DFT results

LiKTeBr4Cl2 (C2, no. 5)
functional: vdW-DF-cx
average electron effective mass: 1.08 m_0

V2Si (I4/mmm, no. 139)
functional: DFT (r2SCAN)
heat of formation: -0.5 eV/atom

AlNiMoTa (F-43m, no. 216), +0.75% axial strain in the [001] direction
functional: SevenNet-0 (machine-learned potential)
V/N: 15 Å³/atom

SnNb2Ca2Ge (Cmcm, no. 63)
functional: hybrid DFT (HSE06)
V/N: 24 Å³/atom

ZnCdMg2S4 (P3m1, no. 156), ordered, space group P3m1, 40% unlike pairs
functional: PET-OMAD-S (machine-learned potential)
V/N: 22 Å³/atom

Ta (Cccm)
functional: DFT (PBEsol)
V/N: 18 Å³/atom
experiment: Ta (P-421m): volume 18.44 Å³/atom (295 K, diffraction)

Nb7Ta3 (C2/m, no. 12)
functional: DFT (r2SCAN)
d_min(Ta–first shell): 2.840 Å
maximum distance from Ta to its first-shell neighbors: 2.885 Å

Ta2TiGe6 (C222, no. 21), +1.6% axial strain in the [001] direction
functional: PET-OMat-S (machine-learned potential)
V/N: 16 Å³/atom

AuCa2P (Cmcm, no. 63)
functional: DFT (r2SCAN)
V/N: 27 Å³/atom

Cu2HgSiSeTe3 (P1)
functional: PET-MAD-S 1.6 (machine-learned potential)
V/N: 27 Å³/atom

Ta4N5 (I4/m, no. 87), -4.5% axial strain in the [100] direction
functional: CHGNet 0.3.0 (machine-learned potential)
E_strained − E_unstrained: 10.63 meV/atom
σ (uniaxial, tension positive): -7.246 GPa

Al4GaAsSb4 (R3m, no. 160)
functional: DFT (r2SCAN)
V/N: 28 Å³/atom

bcc Fe (Im-3m)
functional: LDA+SOC
magnetization M: 2.0 μ_B/atom
experiment: saturation moment per atom 2.2 μB (bulk)

Ca2SiSe4 (P2_1/m, no. 11)
functional: hybrid DFT (HSE06)
V/N: 26 Å³/atom

Y2InGaAl3Sb7 (Cm)
functional: DFT (PBEsol)
V/N: 29 Å³/atom

Cu2InBi3 (Amm2)
functional: SOGGA
remark: doubtful: it includes the strain energy of another functional's geometry
heat of formation: 0.2 eV/atom